DFT results

Compound, Space group, System, measured, Functional, Remark, Result
Ga1 In1 P2, Pmn21, -, "Ga0.5In0.5P (alloy, F-43m): band gap = 1.9 eV (298 K, direct, random alloy (disordered Ga/In))", hybrid DFT (HSE06), -, calculated widest gap near the Fermi level 1.838 eV; calculated gap between filled and empty levels 1.838 eV
K4HgP2, R-3m, -, -, HSE06@PBE, -, calculated widest gap near the Fermi level 1.622 eV; calculated gap between filled and empty levels 1.622 eV
Ga1 In1 N4 Sc2, P21/m, "cadmium substituting for gallium (Cd_Ga), sublattice concentration 1/4", -, hybrid DFT (HSE06), -, calculated widest gap near the Fermi level 1.679 eV; calculated gap between filled and empty levels 0.000 eV; net spin moment of the cell 1 μB; largest spin moment on one atom 0.216 μB
Mg4 S1 Se3, R3m, -, -, mBJ, -, calculated widest gap near the Fermi level 4.207 eV; calculated gap between filled and empty levels 4.207 eV
Al3 As1 P2, Cm, -, -, DFT-PBE, -, calculated widest gap near the Fermi level 1.436 eV; calculated gap between filled and empty levels 1.436 eV
gallium telluride, -, "neutral tellurium monovacancy (V_Te) in a sheet, with +2.4% equibiaxial in-plane strain applied to a 36-atom cell", -, hybrid DFT (HSE06), -, calculated widest gap near the Fermi level 0.664 eV; calculated gap between filled and empty levels 0.664 eV
LaYO3, P3m1, -, -, revPBE, -, calculated widest gap near the Fermi level 3.481 eV; calculated gap between filled and empty levels 3.481 eV
hafnium nitride iodide, R-3m, "zirconium substituting for hafnium (Zr_Hf), sublattice concentration 1/8", -, PBE0@PBE, -, calculated widest gap near the Fermi level 2.586 eV; calculated gap between filled and empty levels 2.586 eV
InHF2, P4/mmm, "O substituting for F, 6.25% O", -, DFT-PBE, -, calculated widest gap near the Fermi level 0.608 eV; calculated gap between filled and empty levels 0.134 eV
Al1 Ga1 O6 Sc2, R3, "neutral lithium interstitial (Li_i), 40-atom simulation cell", -, DFT-PBE, -, calculated widest gap near the Fermi level 4.542 eV; calculated gap between filled and empty levels 0.000 eV
Mg2 S1 Se1, P3m1, "bismuth substituting for sulfur (Bi_S) (site 1 of 2), sublattice concentration 1/8", -, HSEsol, -, calculated widest gap near the Fermi level 1.456 eV; calculated gap between filled and empty levels 0.000 eV; net spin moment of the cell 1 μB; largest spin moment on one atom 0.380 μB
Ge1 Si11, Cm, "phosphorus substituting for silicon (P_Si) (site 3 of 11), sublattice concentration 1/33", -, PW91, -, calculated widest gap near the Fermi level 0.233 eV; calculated gap between filled and empty levels 0.000 eV
Hf2 S4 Se2 Zr1, C2/m, "neutral selenium monovacancy (V_Se), 27-atom simulation cell", -, DFT (LDA), -, calculated widest gap near the Fermi level 0.935 eV; calculated gap between filled and empty levels 0.000 eV
cuprite cuprous oxide, -, -, "band gap = 2.17 eV (cubic, 298 K)", DFT-PBEsol, -, calculated widest gap near the Fermi level 0.600 eV; calculated gap between filled and empty levels 0.600 eV
Ag2O, P42/nnm, under +1.5% of biaxial strain in the (001) plane, "Ag2O (Pn-3m): optical gap = 1.34 eV (roughly, from a Tauc plot that assumes an indirect gap, at an unstated temperature, by diffuse reflectance, on a powder)", PBE0, doubtful, calculated widest gap near the Fermi level 1.769 eV; calculated gap between filled and empty levels 1.769 eV
Al2 S1 Se1, -, two-dimensional crystal, -, PBE+D3(BJ), -, calculated widest gap near the Fermi level 2.099 eV; calculated gap between filled and empty levels 2.099 eV
lithium aluminum disulfide, R3m, "lead substituting for aluminum (Pb_Al), sublattice concentration 1/7", -, PBE0, -, calculated widest gap near the Fermi level 1.788 eV; calculated gap between filled and empty levels 1.655 eV; net spin moment of the cell 1 μB; largest spin moment on one atom 0.295 μB
Ag1 Al1 Cd2 Te4, Amm2, "iron substituting for cadmium (Fe_Cd) (site 2 of 2), 25% Fe-doped", -, r2SCAN+rVV10, -, calculated widest gap near the Fermi level 0.349 eV; calculated gap between filled and empty levels 0.349 eV
trigonal Se, P3121, -, band gap = 1.8 eV (grey (trigonal)), PBE0@PBE, -, calculated widest gap near the Fermi level 2.196 eV; calculated gap between filled and empty levels 2.196 eV
Cd3 Mg1 Se2 Te2, Pm, "neutral tellurium self-interstitial (Te_i), 32-atom simulation cell", -, PBE0, -, calculated widest gap near the Fermi level 2.312 eV; calculated gap between filled and empty levels 2.312 eV
As2 Ca1 Zn2, P-3m1, -, -, HSE06@PBE, -, calculated widest gap near the Fermi level 1.184 eV; calculated gap between filled and empty levels 1.184 eV
Ge2 O8 Si1 Sn1, C2/m, "neutral tin-on-germanium antisite (Sn_Ge), 36-atom simulation cell", -, DFT (LDA), -, calculated widest gap near the Fermi level 2.342 eV; calculated gap between filled and empty levels 2.342 eV
Ag1 Cl5 Li4, R-3m, -, -, hybrid DFT (HSE06), -, calculated widest gap near the Fermi level 4.794 eV; calculated gap between filled and empty levels 4.794 eV
Hg1 Mg1 Se1 Te1, R3m, "phosphorus substituting for selenium (P_Se), sublattice concentration 1/7", -, PW91, -, calculated widest gap near the Fermi level 0.554 eV; calculated gap between filled and empty levels 0.000 eV